First-principles data

CuBC4N4 in P-43m | r2SCAN meta-GGA | high-frequency dielectric constant ε∞ (r2SCAN): 3.14
Y₃Si₆N₁₁ in P4bm, Naᵢ defect | a hydrogen-like model (on r²SCAN's band mass) (remark: a hydrogen-like estimate) | donor transition level below the conduction band minimum: 0.15 eV | min(ET − EV, EC − ET) for the deepest defect level: 0.15 eV
In₄As₃S in I4̄2m, face: (0 0 1) | a learned potential, on slabs that it relaxed and DFT didn't | average surface energy of the equilibrium crystal shape from slabs relaxed with a machine-learned potential rather than DFT: 0.50 J/m2 | surface area share of the dominant form in the equilibrium morphology (slabs relaxed by ML potential, not DFT): 37 % | flatness of the equilibrium crystal shape from slabs relaxed with a machine-learning potential rather than DFT: 1 | elongation of the Wulff polyhedron based on surface slabs relaxed by a machine-learned force field instead of DFT: 1.09 | ECS sphericity from MLFF-relaxed slabs without DFT relaxation: 0.97 | area fraction of {001} facets in the Wulff shape (MLIP-relaxed slabs, no DFT relaxation): 2 %
LuScN₂ in R3̄m | DD-RSH-CAM with spin-orbit coupling | theoretical energy by which the lowest direct gap exceeds the band gap with the DD-RSH-CAM functional: 0.81 eV
SmPd₂Al₃ in P6/mmm | r2SCAN meta-GGA | V/N: 17.8 Å3/atom [lab value: volume 17.76 Å³/atom (diffraction)]
CsPt4Ge4 in I4/m | r2SCAN meta-GGA | total magnetic moment per atom: 0.00 μ_B/atom
Sr₇In₃O₂ in Cmmm | r2SCAN meta-GGA (remark: the magnetic order is undecided) | maximum on-site magnetic moment: 0.10 Bohr magnetons | Js: 0.01 T | absolute value of the spin polarization at EF: 12 %
Ti₃Nb₂Mo in P2₁/m | r2SCAN meta-GGA | DFT-r2SCAN adsorption energy of atomic hydrogen: -1.14 eV
Ba₄CaCu₂O₆(CO₃) in Amm2 | r²SCAN+U+rVV10 | incompressibility: 85 GPa
Tl3TaSe4 in I-43m | r²SCAN+rVV10, averaged at 300 K | avg. mh*: 0.83 m_0
antiperovskite Nd₃TlN(1 0 0) surface | r2SCAN meta-GGA | surface formation energy: 1.01 J/m2
ZnInON in Pca2₁ | HSE06 hybrid DFT | theoretical direct band gap: 1.36 eV | theoretical Eg^SOC: 1.36 eV
TiWNi6 in Pmm2 | r2SCAN meta-GGA | E_f: -0.25 eV per atom
Mg2SnGeN4 in Pmn21 | HSE06 hybrid DFT | theoretical bandgap energy: 2.76 eV
Sr₃LaZnRuO₈ in Amm2 | a search for hops corrected in HSE06 (with a learned potential, which alone relaxed some or all structures) (remark: here with no correction for the supercell's size) | O vacancy migration barrier along the lowest-energy path (HSE06): 0.54 eV
scheelite ErVO₄, Oᵢ defect | r²SCAN, against HSE06's band edges (remark: 4f levels left out) | donor transition level below the conduction band minimum: 3.16 eV | acceptor ionization energy ΔEA from the valence band edge: 2.71 eV | min(ET − EV, EC − ET) for the deepest defect level: 1.56 eV
CF-type CaAl₂O₄ | a learned potential, on slabs that it relaxed and DFT didn't | average surface energy of the equilibrium crystal shape from slabs relaxed with a machine-learned potential rather than DFT: 1.70 J/m2 | surface area share of the dominant form in the equilibrium morphology (slabs relaxed by ML potential, not DFT): 40 % | flatness of the equilibrium crystal shape from slabs relaxed with a machine-learning potential rather than DFT: 1.17 | elongation of the Wulff polyhedron based on surface slabs relaxed by a machine-learned force field instead of DFT: 1.037 | ECS sphericity from MLFF-relaxed slabs without DFT relaxation: 0.95
Mg15Sn in P-6m2 | r2SCAN meta-GGA | shear modulus of elasticity: 19 GPa | Young's modulus (Y): 50 GPa
La₄PtO₈(0 2 1) surface in Cmmm | r²SCAN+U+rVV10 (remark: perhaps lowered by a distortion) | surface formation energy: 0.98 J/m2
Bi₂WO₆ in Aea2 | r2SCAN meta-GGA | hole polaron level above the VBM: 1.09 eV | self-trapping energy EST of a hole: 0.365 eV
CuTaO₃ in R3̄c | HSE06 hybrid DFT | theoretical direct band gap: 2.25 eV | theoretical Eg^SOC: 2.16 eV | density: 8.80 g/cm³ | ΔE vs. competing phases: 73 meV per atom [lab value: band gap 2.23 eV (powder, diffuse reflectance)]
Cr2Rh3 in Cmcm, (100) surface | r²SCAN+rVV10 | work function Φ: 4.10 eV
ScAsTe in Pnma | rev-vdW-DF2 | E_f: -1.03 eV per atom
RbCuO in I4/mmm | r2SCAN meta-GGA | density: 4.19 g/cm³ | ΔE vs. competing phases: -56 meV per atom | E_coh: 3.55 eV per atom
TcGa₃₁Sb₈As₂₄ in R3m | r²SCAN+rVV10 | V/N: 23.9 Å3/atom
BiNi₂InO₆(0001) surface in R3 | RPBE | DFT-RPBE OOH adsorption energy: 3.82 eV
Ni₂GeSi in P2₁/m, Neᵢ defect | r2SCAN meta-GGA (remark: with the framework broken) | binding energy of an extra neon atom to the host lattice: -5.49 eV
Mn₃Fe₃Ga₂(0 1 0) surface in Pmmm | r2SCAN meta-GGA | surface formation energy: 1.89 J/m2
Na₃NiF₆ in P2₁/c | r²SCAN+rVV10 | maximum on-site magnetic moment: 2.19 Bohr magnetons | Js: 0.00 T | magnetic energy difference ΔE = E_other − EFM (lowest-energy other order): -1 meV per magnetic atom
PbGeS2 in R3m | r²SCAN+rVV10 | density: 6.22 g/cm³ | ΔE vs. competing phases: 120 meV per atom | E_coh: 3.72 eV per atom
AgZnInTe₃ in Cm | r²SCAN+rVV10 | theoretical bandgap energy: 0.57 eV
Mg₃Hg₂Se₅ in I4̄m2, neutral Vac_Se defect | r²SCAN+rVV10 | total magnetic moment change ΔM upon vacancy formation: 0.00 Bohr magnetons